Within r2SCANh, CuGa2SbS2 (I-4m2) is found to have a calculated lowest direct bandgap of 0.273 eV.
La3Rh2CdGa2 (Amm2) (on the lattice of La3Rh2InGa2) was studied in DFT (PBEsol), where its electronic density of states near the Fermi level (within about 0.2 eV) equals 0.803 states/eV per atom.
Pb2Zr3O8 (C2/m) was studied in optB86b-vdW (remark: doubtful: it includes the strain energy of another functional's geometry), where its E_f equals -2.9 eV atom⁻¹.
Ti3Nb2C4 (C2/m) was studied in DFT (PBEsol), where its E_f equals -0.8 eV atom⁻¹.
beta-CuCNS (R3m) was studied in DFT (PBEsol), where its cell volume per atom equals 17 Å^3/atom. As measured, CuCNS (Pbca) has a volume of 16.53 Å³/atom (diffraction).
Na2Li4UO6 (P-3m1) was studied in MACE-MPA-0 (machine-learned potential), where its wavenumber of the lowest-lying optical phonon at the Brillouin zone centre (negative if imaginary) equals -183.6 cm-1.
Within r2SCAN+rVV10, Cd2Ti2SnO8 (C2/m) is found to have an electron band mass of 0.65 m_0.
BaRu2BiP (I4mm) was studied in DFT (r2SCAN), where its electronic density of states near the Fermi level (within about 0.2 eV) equals 0.447 states/eV per atom, its Hill-averaged shear modulus G_H equals 32.98 GPa, its Young's modulus (Voigt–Reuss–Hill average) equals 85.58 GPa, its c11 equals 137.2 GPa, its c12 equals 72.39 GPa and its c13 equals 53.43 GPa.